Calculated properties

3R-MoSe₂, -0.75% uniaxial strain parallel to [112̄0]
functional: r2SCAN+D3(BJ)
energy relative to the unstrained structure: 0.686 meV per atom
uniaxial stress (tension positive): -1.337 GPa

In₃GaAs₄ [P3̄m1, #164], [11̄00]–[0001] shear strain: +1.5%
functional: v2-sregTM
computed band gap: 0.00 eV
expt.: unstrained In0.75Ga0.25As (alloy, F-43m): band gap = 0.57 eV (12 K, band-to-band photoluminescence peak)

1T-PtSe2 [P-3m1]
functional: rVV10
cell volume per atom: 21.8 Å3/atom
expt.: volume = 20.18 Å³/atom (diffraction)

Ga₄LuY₃ [Cm, #8]
functional: DFT (r2SCAN)
cell volume per atom: 23.4 Å3/atom

NaBVO4 [I-4]
functional: hybrid DFT (HSE06)
formation energy from the elements: -2.43 eV atom⁻¹

TiLa₂MgO₆ [C2/m, #12]
functional: DFT (r2SCAN)
cell volume per atom: 12.2 Å3/atom
expt.: TiLa2MgO6 (P21/c): volume = 12.10 Å³/atom (diffraction)

RuV₂Ti [Immm, #71]
functional: hybrid DFT (HSE06)
computed band gap: 0.00 eV

AgNaF₂ [P2₁/m, #11], +2% uniaxial strain parallel to [100]
functional: r2SCAN+D3(BJ)
computed band gap: 1.38 eV

Nb₂Ge₃ [I4/mmm, #139], keeping the W₂Ge₃ lattice
functional: DFT (PBEsol)
phonon-limited basal-plane resistivity at 300 K: 56.33 μΩ cm
phonon-limited resistivity along the c axis at 300 K: 25.10 μΩ cm
electron-phonon coupling constant λ: 0.626
electron MFP at 300 K: 4.207 nm

CdLiPSe₄ [I4̄, #82]
functional: DFT (PBEsol)
remark: without LO-TO splitting
highest optical phonon frequency at Γ: 429 cm-1

CaBiSe3 [C2/m]
functional: TASK
direction-averaged hole mass m_h (harmonic mean): 0.395 m0

LiSi2P3 [Imm2], +1.5% shear strain between [001] and [100]
functional: PBEsol+D3(BJ)
energy relative to the unstrained structure: 0.108 meV per atom
shearing stress (τ): 0.362 GPa

ScZrRuCo [P4mm]
functional: r2SCAN+rVV10
cell volume per atom: 16.1 Å3/atom

Al6PAs4Sb [P3m1]
functional: PET-OMAD-S (machine-learned potential)
lowest optical phonon frequency at Γ (imaginary shown as negative): 38.02 cm-1
lattice thermal conductivity (κ_xx + κ_yy + κ_zz)/3 at 300 K: 23.59 W m⁻¹ K⁻¹
lattice contribution to the thermal conductivity normal to the c axis at 300 K: 28.28 W m⁻¹ K⁻¹
κ_L,c(300 K): 14.22 W m⁻¹ K⁻¹
directionally averaged lattice thermal conductivity at 300 K without isotope scattering: 23.73 W m⁻¹ K⁻¹

AlMn₂LaMg [I4̄m2, #119]
functional: optB88-vdW
computed band gap: 0.00 eV

InBr₂Cl [P1, #1]
functional: rVV10
cell volume per atom: 30.0 Å3/atom